DFT results

[PBE0] stannite Cu2HgGeTe4 [I-42m]: theoretical band gap = 1.0 eV
[HSE06] TaTi2SiC4 [P3m1], at 4.5 GPa (remark: without LO-TO splitting): highest zone-center phonon frequency = 776 cm⁻¹
[r²SCAN+SOC] BaAg2ZnSn [Imm2]: formation energy = -0.3 eV per atom
[rev-vdW-DF2] NaBiTe2 [No. 166]: formation energy = -0.6 eV per atom
[rVV10] 6H-CdI2 [No. 156]: lowest optical phonon at the zone centre (negative if imaginary) = 15.34 cm⁻¹
[r²SCAN+rVV10] KRbLaYTe3S [No. 6] (remark: doubtful): mean electron effective mass = 0.52 electron masses
[r2SCAN] Au2Cu2In [No. 12] (remark: doubtful): Drude plasma energy (mean over directions) = 8.237 eV
[HSE06] spinel MgV2O4, +1% isotropic strain within the (001) plane (remark: not the ground state): largest spin moment on one atom = 1.865 μB [lab value: MgV2O4 (Fd-3m): ordered moment = 0.47 μB (for V, the component along c, at a low temperature, by neutron diffraction, on a single crystal)]
[PBEsol] Ta3W2Ru [No. 123]: elastic constant C33 = 440.9 GPa, elastic constant C44 = 87.42 GPa, Drude plasma energy (mean over directions) = 5.373 eV, Drude plasma energy (in the basal plane) = 5.567 eV, Drude plasma energy (along c) = 4.963 eV, resistivity times mean free path, ρλ (mean over directions) = 10.82 10⁻¹⁶ Ω m²
[HSE12s+SOC] LuSi [No. 63], at the lattice parameters of ScSi: theoretical band gap = 0.0 eV [lab value: unstrained LuSi (Cmcm): band gap = 0 eV (metallic, no gap)]
[PBEsol] TiSi3C4 [No. 160]: bulk modulus = 205 GPa
[rev-vdW-DF2] TaNbBi2 [No. 25]: volume = 24 Å³ per atom